According to PBEsol, Nb2O5 (space group Cmmm) (-0.8% uniaxial strain along [100]) has an E_strain of 0.658 meV/atom and a uniaxial tensile stress (negative in compression) of -1.789 GPa.
At the PBEsol level, GeSi2C3 (space group P6_3mc) (on the lattice of SnSi2C3) shows an arithmetic mean of the Voigt and Reuss shear moduli of 149.9 GPa, an E_Hill of 323.5 GPa, a single-crystal elastic constant C11 of 347.9 GPa, a single-crystal elastic constant C12 of 38.31 GPa and a single-crystal elastic constant C13 of 3.49 GPa.
According to rev-vdW-DF2, AuFeOS (space group R3m) (+1.2% biaxial strain in the (0001) plane) has a calculated energy band gap of 0.00 eV.
At the PBE level, Cr4Al13Ge4 (space group F-43m) shows a unit-cell edge length a of 11.05 angstrom.
At the PBEsol+U level, Ba3ZnP2O (space group P4/mmm) shows a hole effective mass (harmonic mean over directions) of 0.314 m₀.
At the PBEsol level, a freestanding sheet of ordered W0.5Mo0.5Se2 shows a mean NN distance of 2.529 angstrom, a distance between the outermost atomic planes of 3.742 angstrom, a unit-cell edge length a of 3.241 angstrom, a b of 5.888 angstrom and an average distance from the Se site to its 3 nearest neighbors of 2.554 angstrom.
At the SevenNet-l3i5 (machine-learned potential) level, LiGaS2 (space group P3m1) shows an average volume per atom of 22.1 Å³ per atom. In the lab, LiGaS2 (Pna21) shows a volume of 19.90 Å³/atom (diffraction).
At the SevenNet-0 (machine-learned potential) level, TiBiFe2O6 (space group R3) (-1.5% uniaxial strain along [0001]) (remark: not the ground state) shows an E_strain of 0.852 meV/atom and a uniaxial tensile stress (negative in compression) of -1.508 GPa.
At the LDA level, Y2ScGaO6 (space group R3) shows a calculated lowest direct band-gap energy E_dir of 4.225 eV.
According to PBEsol, ordered Sn0.375Ge0.625 (space group Pm) (+0.5% biaxial strain in the (001) plane) has an average volume per atom of 27.5 Å³ per atom.
At the r2SCAN level, Ni20B6Sn3 (space group Fm-3m) (+1.5% uniaxial strain along [111]) shows a unit-cell edge length a of 10.61 angstrom, a crystal density of 8.884 g/cm^3, a mean NN distance of 2.136 angstrom, a minimum distance from Ni to its nearest neighbors of 2.066 angstrom, a maximum distance from Ni to its first-shell neighbors of 2.138 angstrom and an average strain perpendicular to the loading direction of -0.469 %. Measurements on unstrained Ni20B6Sn3 (Fm-3m) find a = 10.598 Å (diffraction).
At the PBEsol level, ordered Si0.5Ge0.5 (space group R3m) (+2.4% biaxial strain in the (0001) plane) shows an average volume per atom of 22.3 Å³ per atom.
According to PBEsol, beta-Zn2V2O7 (space group C2/m) (-2.4% uniaxial strain along [100]) has a calculated energy band gap of 1.86 eV.
At the r2SCAN0 level, AlLaFe2O6 (space group R3) shows a magnetization M of 0.00 μB per atom.
At the PBEsol level, AuSbTe2 (space group R3m) shows a density of states within about 0.2 eV of the Fermi energy of 0.614 states/eV per atom.
According to PET-OMAD-S+D3(BJ) (machine-learned potential), In3GaSe3S (space group P3m1) (+0.5% biaxial strain in the (0001) plane) has an average volume per atom of 25.8 Å³ per atom.
According to r2SCAN, Ta2Nb4C3 (space group C2/m) (C2/m order with 50% unlike pairs) has an average volume per atom of 14.0 Å³ per atom.
At the PET-OMAD-S (machine-learned potential) level, SrPbTi2O6 (space group P4/mmm) (-2.4% biaxial strain in the (001) plane) shows an average volume per atom of 11.5 Å³ per atom.
At the SevenNet-l3i5 (machine-learned potential) level, CaZn2Ga2 (space group P4/nmm) shows an arithmetic mean of the Voigt and Reuss shear moduli of 14.99 GPa, an E_Hill of 41.38 GPa, a single-crystal elastic constant C11 of 74.15 GPa, a single-crystal elastic constant C12 of 44.42 GPa, a single-crystal elastic constant C13 of 49.18 GPa and a single-crystal elastic constant C33 of 89.74 GPa.
According to PBE, Mn2AlSb (space group P2_1) (-1.6% biaxial strain in the (100) plane) has a density of states within about 0.2 eV of the Fermi energy of 0.485 states/eV per atom, an electron spin polarization in an energy window around EF of -47.99 %, a largest atomic spin magnetic moment of 2.283 Bohr magnetons, an E_strain of 5.188 meV/atom and a half-trace of the in-plane stress tensor (compression negative) of -3.635 GPa.
At the SCAN level, Sn2Bi2Te5 (space group R3m) (remark: doubtful: it includes the strain energy of another functional's geometry) shows a ΔEf of -0.17 eV atom⁻¹.
At the LDA level, CrZn3Tl2Se4 (space group P-4m2) (remark: doubtful: it includes the strain energy of another functional's geometry) shows a ΔEf of -0.16 eV atom⁻¹.
At the PBE level, CdZnSnO4 (space group Pmc21) (at 8 GPa) shows a crystal density of 7.306 g/cm^3, a mean NN distance of 2.085 angstrom, a minimum distance from Cd to its nearest neighbors of 2.193 angstrom, a maximum distance from Cd to its first-shell neighbors of 2.513 angstrom and a relative volume change of -13.08 %.
According to PBEsol, In2GaAlO6 (space group P-6m2) has an arithmetic mean of the Voigt and Reuss shear moduli of 83.22 GPa, an E_Hill of 218.1 GPa, a single-crystal elastic constant C11 of 289.1 GPa, a single-crystal elastic constant C12 of 152.5 GPa and a single-crystal elastic constant C13 of 136.0 GPa.